First-principles data

| crystal | symmetry | method | result | expt. |
|---|---|---|---|---|
| monoclinic perovskite BiMnO3 | C2/c | r²SCAN+rVV10 | computed band gap 0.00 eV | band gap 0.9 eV (monoclinic distorted perovskite, powder, soft X-ray emission and absorption) |
| tetragonal Nb5Si3 | I4/mcm | BLYP | lattice constant a 6.683 Å; lattice constant c 12.077 Å | a = 6.569, c = 11.88 Å (α, Cr5B3 type (D8l)) |